DFT results

compound & symmetry & case & measured & functional & remark & calculated band-gap energy [eV] \\
\hline
Sn3Se3S & No. 11 & 2D sheet, 1 layer thick & - & DFT-LDA & - & 0.27 \\
Mg5Y & No. 155 & (10-10) face, 4.8 Å thin film & - & GGA-PBEsol & - & 0.00 \\
Mo2GeSi3 & P4mm & (110) surface, 9.1 Å film & - & r2SCAN+rVV10 & - & 0.00 \\
BaS3 & Aea2 & - & BaS3 (P-421m): band gap 2.51 eV (nanostructure, diffuse reflectance) & DD-PBE0 & - & 2.59 \\
Au3Ag4In2 & C2/m & (100) surface, 8.8 Å film & - & GGA-PBEsol & - & 0.00 \\
Al4PAs2Sb & No. 121 & (100) face, 14.4 Å thin film & - & r2SCAN+rVV10 & - & 0.50 \\
Mg2Au9 & No. 12 & (001) face, 18.7 Å thin film & - & HSE & - & 0.00 \\
Ba2LuScAu2Te6 & No. 12 & - & - & GGA-PBEsol & - & 0.25 \\
Li3TeF & No. 221 & - & - & M06-HF & - & 8.74 \\
MoCuAl4 & No. 123 & (101) face, 13.5 Å thin film & - & HSE & - & 0.00 \\
ZrNbFeCo3 & No. 160 & - & - & GGA-PBEsol & - & 0.00 \\
HgGeO3 & R-3c & - & - & M08-HX & - & 5.65 \\
YSc2N3 & No. 129 & (001) face, 13.8 Å thin film & - & GGA-PBEsol & - & 0.00 \\
TaRh3 & No. 194 & (0001) face, 6.6 Å thin film & - & PBEsol+DMFT & - & 0.00 \\
Sr2HfTe4 & Pbam & (010) surface, 6.6 Å film & - & r²SCAN & - & 0.90 \\
FrLiMgTe2 & No. 119 & (100) face, 6.9 Å thin film & - & BEEF-vdW & doubtful: the cells may differ in a second way, such as a distortion that only some of them made, so their differences needn't come from the stated change & 1.12 \\
Hg2SiS4 & No. 121 & (101) face, 15.1 Å thin film & - & DFT-LDA & - & 1.29 \\
Pt2S3Se & C2/m & sheet, 1 layer & - & HSEsol & - & 2.30 \\
ZrAl2Si & No. 139 & (100) face, 9.6 Å thin film & - & r2SCAN+rVV10 & - & 0.00 \\
HgInPSe & No. 160 & (11-20) face, 6.3 Å thin film & - & WC & - & 1.18 \\
Ba3NF3 & No. 11 & (010) face, 6.0 Å thin film & - & HISS & - & 1.97 \\
YRhTe & No. 216 & - & - & r²SCAN & - & 0.58 \\
CuPtF6 & No. 148 & (10-10) face, 7.2 Å thin film & - & HSE & - & 0.75 \\
CdZn2O3 & No. 9 & (010) face, 15.1 Å thin film & - & HISS & - & 2.72 \\
Ta2NbMo3 & P4/mmm & (110) surface, 4.5 Å film & - & HISS & - & 0.00 \\
FeCo3Ga2 & No. 123 & - & - & PBEsol+DMFT & - & 0.00 \\
MnFeAl2 & No. 63 & (110) face, 12.2 Å thin film & - & HSE & - & 0.00 \\
Ti2V2C3N & No. 166 & - & - & HSE & - & 0.00 \\
Hf3Rh2PdGaAl2 & No. 38 & (010) face, 18.6 Å thin film & - & r2SCAN+D3(BJ)-ATM+SOC & - & 0.00 \\
CaMnF6 & No. 225 & (001) face, 12.1 Å thin film & - & PBEsol+U & - & 2.60 \\
Rb2NiBr5 & No. 107 & (100) face, 7.4 Å thin film & - & HSE & - & 1.25 \\
CdHg4STe4 & No. 44 & (100) face, 9.0 Å thin film & - & HSE12s & - & 1.49 \\